Computed values

[BLYP] δ-Y2S3 [P2_1/m, monoclinic]: unit-cell parameter a = 10.327 Å, length of lattice vector b = 4.106 Å, cell parameter along the c axis = 18.021 Å, interaxial angle β = 98.58 deg
[HSE06+D3] chalcopyrite CuAlSe2 [I-42d]: unit-cell parameter a = 5.551 Å, cell parameter along the c axis = 10.895 Å; vs lab value: a = 5.617, c = 10.92 Å (chalcopyrite, 298 K)
[rev-vdW-DF2] defect chalcopyrite CdGa2S4 [I-4]: unit-cell parameter a = 5.556 Å, cell parameter along the c axis = 10.262 Å; vs lab value: a = 5.576, c = 10.074 Å (diffraction)
[r²SCAN] cubic Laves phase ScCo2: unit-cell parameter a = 6.897 Å; vs lab value: a = 6.928 Å (MgCu2 type)
[r²SCAN+rVV10] NbAu2 [P6/mmm, hexagonal]: unit-cell parameter a = 4.642 Å, cell parameter along the c axis = 2.733 Å; vs lab value: a = 4.61, c = 2.72 Å (diffraction)
[AM05] KH3Se2O6 [Pbcn, orthorhombic]: unit-cell parameter a = 16.523 Å, length of lattice vector b = 6.534 Å, cell parameter along the c axis = 6.501 Å
[r²SCAN+rVV10] CsCl-type MgAg: unit-cell parameter a = 3.289 Å; vs lab value: a = 3.287 Å (CsCl type (B2))
[r²SCAN] alpha-Sn [Fd-3m]: unit-cell parameter a = 6.572 Å; vs lab value: a = 6.489 Å (α, diamond, below 13 C)
[HSE] Cs2ZnSn3Se8 [P2_12_12_1, orthorhombic] (remark: it relaxed far from the starting structure): unit-cell parameter a = 7.872 Å, length of lattice vector b = 13.819 Å, cell parameter along the c axis = 18.682 Å; vs lab value: a = 7.815, b = 12.653, c = 18.375 Å (293 K, diffraction, on the paper's own axes)
[BLYP] CsCl-type TlI: unit-cell parameter a = 4.454 Å; vs lab value: a = 4.198 Å (CsCl type)
[rev-vdW-DF2] hydrophilite (CaCl2): unit-cell parameter a = 6.173 Å, length of lattice vector b = 6.471 Å, cell parameter along the c axis = 4.127 Å; vs lab value: a = 6.261, b = 6.429, c = 4.167 Å (298 K, X-ray powder diffraction, on the paper's own axes)
[LAK] L12 ErPt3: unit-cell parameter a = 4.131 Å; vs lab value: a = 4.052 Å (diffraction)
[revPBE] Cs2HgSn3Se8 [P212121] (remark: it relaxed far from the starting structure): unit-cell parameter a = 8.358 Å, length of lattice vector b = 15.017 Å, cell parameter along the c axis = 19.449 Å; vs lab value: a = 7.92, b = 12.666, c = 18.538 Å (293 K, diffraction, on the paper's own axes)
[BEEF-vdW] calcite-type CoCO3: unit-cell parameter a = 4.723 Å, cell parameter along the c axis = 15.194 Å; vs lab value: a = 4.658, c = 14.958 Å (calcite type (cobalticalcite), 299 K, X-ray diffraction)
[BEEF-vdW] BaAl4Se7 [Pc, monoclinic]: unit-cell parameter a = 7.765 Å, length of lattice vector b = 6.658 Å, cell parameter along the c axis = 15.012 Å, interaxial angle β = 121.01 deg
[r²SCAN+D4] antifluorite Mg2Sn [Fm-3m]: unit-cell parameter a = 6.737 Å; vs lab value: a = 6.765 Å (300 K)
[AM05] rock-salt NaBr [Fm-3m]: unit-cell parameter a = 6.016 Å; vs lab value: a = 5.96 Å (cubic, single crystal)
[vdW-DF3-opt2] delta-MoN [P63mc]: unit-cell parameter a = 5.716 Å, cell parameter along the c axis = 5.648 Å; vs lab value: a = 5.725, c = 5.608 Å (hexagonal, N superlattice)
[revPBE] Ca2Fe2O5 [Pnma]: unit-cell parameter a = 5.530 Å, length of lattice vector b = 14.953 Å, cell parameter along the c axis = 5.628 Å; vs lab value: a = 5.425, b = 14.769, c = 5.598 Å (diffraction, on the paper's own axes)
[PBE+U] Cs2CrO4 [Pnma]: unit-cell parameter a = 8.586 Å, length of lattice vector b = 6.419 Å, cell parameter along the c axis = 11.472 Å; vs lab value: a = 8.363, b = 6.226, c = 11.135 Å (diffraction, on the paper's own axes)
[r²SCAN] FeSi2 [Cmce]: unit-cell parameter a = 9.815 Å, length of lattice vector b = 7.704 Å, cell parameter along the c axis = 7.755 Å; vs lab value: a = 9.879, b = 7.799, c = 7.839 Å (on the paper's own axes)
[AM05] gray As: unit-cell parameter a = 3.777 Å, cell parameter along the c axis = 10.165 Å; vs lab value: a = 3.76, c = 10.55 Å (α (A7), hexagonal axes)
[vdW-DF3-opt2] alpha-BeBr2: unit-cell parameter a = 5.434 Å, length of lattice vector b = 10.284 Å, cell parameter along the c axis = 5.523 Å; vs lab value: a = 5.569, b = 10.405, c = 5.543 Å (diffraction, on the paper's own axes)
[LAK] pyrochlore La2Hf2O7: unit-cell parameter a = 10.857 Å; vs lab value: a = 10.792 Å (polycrystal, 295 K, synchrotron X-ray diffraction)